First-principles data

rutile TiO2 (P42/mnm), at 12 GPa
functional: PBE
volume: 10 Å³ per atom
experiment: TiO2 (P42/mnm) at ambient pressure: volume 10.39 Å³/atom (300 K, diffraction)

ordered AlP0.5As0.5 (#6)
functional: PBEsol
volume: 22 Å³ per atom

LiCdCoF6 (#163), ferromagnetic order
functional: PBE
computed band gap: 0.0 eV

VNbO2Se2 (#65)
functional: BLYP
net moment: 0.0 μB per atom

Ag3TaSb2O9 (P-3m1)
functional: MACE-MPA-0+D3(BJ) (machine-learned potential)
elastic constant C44: 99.98 GPa

HfTi2W3N6 (#156)
functional: SCAN
volume: 10 Å³ per atom

Sr2HfZrO6 (#123), pressurized to 10 GPa
functional: PBEsol
lattice constant a: 5.712 Å
lattice constant c: 4.039 Å
density: 6.818 g/cm³
mean distance to the nearest neighbour: 2.182 Å

GeSi4C4Sn (#156), +1.5% isotropic strain within the (0001) plane
functional: rev-vdW-DF2
lattice constant a: 3.138 Å
density: 4.243 g/cm³
mean distance to the nearest neighbour: 2.002 Å
shortest distance from Ge to its first shell of neighbours: 2.501 Å
longest distance from Ge to its first shell of neighbours: 2.501 Å
strain normal to the (0001) plane: -0.374 %

AuSbS2 (#99), [110] axis strained uniaxially by +2.4%
functional: revPBE+D3(BJ)
volume: 21 Å³ per atom

BiSbO4 (#65), (001) in-plane biaxial strain of +1.6%, no out-of-plane cell relaxation
functional: PBEsol
mean distance to the nearest neighbour: 2.073 Å
shortest distance from Bi to its first shell of neighbours: 2.321 Å
longest distance from Bi to its first shell of neighbours: 2.436 Å

SnGeSi6 (R3m)
functional: AM05
remark: without LO-TO splitting
top optical phonon: 481 cm⁻¹

ordered TiSe0.5S0.5 (#44), +0.75% isotropic strain within the (100) plane
functional: PET-OMAD-S (machine-learned potential)
volume: 16 Å³ per atom

TaW3Mo2 (#38)
functional: LDA
computed band gap: 0.0 eV

Ta4CN (P31m)
functional: PBEsol
energy of formation: -0.9 eV per atom

Ag2Nb3S6Te (#38)
functional: r2SCAN
longest distance from Ag to its first shell of neighbours: 2.555 Å

AsSbSeTe2 (Imm2)
functional: PBE
density of states within about 0.2 eV of the Fermi level: 0.634 states/eV per atom